DFT results

Task: estimate the HSE06 result for the Va_{V}^{0} defect in O6Sc2TiV (space group R3, No. 146) (40-atom cell) (remark: not the ground state; doubtful: the run may have ended in a false, metastable or unconverged electronic or spin state).
Answer: computed widest gap in the density of states around EF 1.985 eV, computed occupied-unoccupied gap 0.000 eV and maximum spin magnetic moment on a single atom 1.788 Bohr magnetons

Q: What does DD-RSH-CAM give for a neutral Te vacancy (next to 1 Be) in BeCd4Te5 (space group Imm2) (30-atom cell)?
A: The computed widest gap in the density of states around EF is 2.138 eV and the computed occupied-unoccupied gap is 2.138 eV.

Q: What does HSE06 give for the Y_{Na}^{0} defect (site 2 of 2) in Br6Na2TlY (space group R3, No. 146) (40-atom cell)?
A: The computed widest gap in the density of states around EF is 4.280 eV.

Q: What does HSE06 give for Mg2Zn2SeTe3 (space group Pm)?
A: The computed widest gap in the density of states around EF is 1.777 eV and the computed occupied-unoccupied gap is 1.777 eV.

Q: What does PBEsol+D3(BJ) give for the v_{In}^{0} defect (4-fold site) in barium indate (Ba2In2O5) (space group Pmm2, No. 25) (36-atom cell) (remark: doubtful: a reported test of magnetic order or of stability may not show what is said of it)?
A: The computed widest gap in the density of states around EF is 1.403 eV.
In experiments on Ba2In2O5 (Ima2), the optical gap is 2.94 eV (at an unstated temperature, by diffuse reflectance spectroscopy, on a polycrystal).

Task: estimate the r²SCAN result for Co substituting for Ru in OsRuP4 (space group P2/m) (1 in 8).
Answer: computed widest gap in the density of states around EF 0.449 eV and computed occupied-unoccupied gap 0.449 eV

Q: What does r²SCAN give for a neutral Cu interstitial in In4GaAlN6 (space group R3) (24-atom cell)?
A: The computed widest gap in the density of states around EF is 0.579 eV and the computed occupied-unoccupied gap is 0.000 eV.

Q: What does DD-RSH-CAM give for NaO2Rb5Te (space group P4/mmm, No. 123)?
A: The computed widest gap in the density of states around EF is 3.034 eV and the computed occupied-unoccupied gap is 3.034 eV.

Q: What does LDA give for the I_{Cl} defect (4-fold site) in potassium trichloride (KCl3) (space group P-1, No. 2) (1 in 24)?
A: The computed widest gap in the density of states around EF is 1.698 eV and the computed occupied-unoccupied gap is 1.698 eV.

Task: estimate the PBEsol result for the S_{Te} defect (site 2 of 2) in RbScTe2 (space group R3m, No. 160) (1 in 14).
Answer: computed widest gap in the density of states around EF 0.823 eV and computed occupied-unoccupied gap 0.823 eV

Q: What does GW (G₀W₀@HSE06) give for wurtzstannite copper zinc germanium sulfide?
A: The computed widest gap in the density of states around EF is 1.762 eV and the computed occupied-unoccupied gap is 1.762 eV.
Experiment gives it a band gap of 2.2 eV (orthorhombic).

Task: estimate the HSE06 result for the Cl_{S} defect (site 1 of 4) in Cr5CsS8 (space group C2/m, No. 12) (12.5% Cl) (remark: not the ground state).
Answer: computed widest gap in the density of states around EF 0.656 eV, computed occupied-unoccupied gap 0.000 eV, total magnetization of the cell 16 Bohr magnetons and maximum spin magnetic moment on a single atom 3.465 Bohr magnetons

Q: What does HSE06 give for H substituting for O (site 2 of 5) in Li4MoO5 (space group P-1) (1 in 20) (remark: doubtful)?
A: The computed widest gap in the density of states around EF is 2.093 eV.

Task: estimate the DD-RSH-CAM result for Na substituting for Bi in tetradymite-type Bi2Te2Se (space group R-3m) (1 in 14).
Answer: computed widest gap in the density of states around EF 0.610 eV and computed occupied-unoccupied gap 0.000 eV
Experiment gives Bi2Te2Se (R-3m) a band gap of 0.3 eV (n-type).

Q: What does LAK give for the v_{P}^{0} defect (site 1 of 2) in ordered AlP0.5As0.25Sb0.25 (space group I-4, No. 82) (40-atom cell)?
A: The computed widest gap in the density of states around EF is 0.814 eV and the computed occupied-unoccupied gap is 0.042 eV.

Task: estimate the DSH result for FrLuS2 (space group P63/mmc).
Answer: computed widest gap in the density of states around EF 3.555 eV and computed occupied-unoccupied gap 3.555 eV

Q: What does PBEsol give for the v_{Cd}^{0} defect (site 3 of 4) in Cd4HgMgTe6 (space group Cm, No. 8) (36-atom cell)?
A: The computed widest gap in the density of states around EF is 0.676 eV and the computed occupied-unoccupied gap is 0.000 eV.

Task: estimate the HSE06 result for P substituting for C in BaNCOI (space group Pnma) (1 in 8).
Answer: computed widest gap in the density of states around EF 1.921 eV, computed occupied-unoccupied gap 1.603 eV, total magnetization of the cell 1 Bohr magnetons and maximum spin magnetic moment on a single atom 0.212 Bohr magnetons

Q: What does HSE06 give for tungsten(VI) oxide (WO3) (space group P-421m, No. 113)?
A: The computed widest gap in the density of states around EF is 2.569 eV and the computed occupied-unoccupied gap is 2.569 eV.
Experimentally, WO3 (P21/c) has a band gap of 2.7 eV (n-type).

Task: estimate the r²SCAN result for O8SiTi3 (space group Cm, No. 8).
Answer: computed widest gap in the density of states around EF 3.113 eV and computed occupied-unoccupied gap 3.113 eV

Q: What does M08-HX give for the Te_{Se} defect (next to 1 Ga) in GaLaSe2 (space group Pm, No. 6) (8.33% Te)?
A: The computed widest gap in the density of states around EF is 2.925 eV and the computed occupied-unoccupied gap is 2.925 eV.

Task: estimate the r²SCAN result for the Mn_{B} defect in cubic boron arsenide (space group F-43m, No. 216) (1 in 27).
Answer: computed widest gap in the density of states around EF 0.271 eV and computed occupied-unoccupied gap 0.000 eV
In experiments on undoped BAs (zincblende, F-43m), the band gap is 1.82 eV.

Task: estimate the r2SCAN+D3(BJ) result for the Sc_{Ga} defect (site 2 of 2) in gamma-gallium selenide (space group R3m, No. 160) (1 in 14).
Answer: computed widest gap in the density of states around EF 1.317 eV and computed occupied-unoccupied gap 1.317 eV
When undoped GaSe (R3m) is measured, the band gap is 2.01 eV (295 K, photoluminescence peak).

Task: estimate the PBEsol result for LuSeO3F (space group P21/m).
Answer: computed widest gap in the density of states around EF 3.734 eV and computed occupied-unoccupied gap 3.734 eV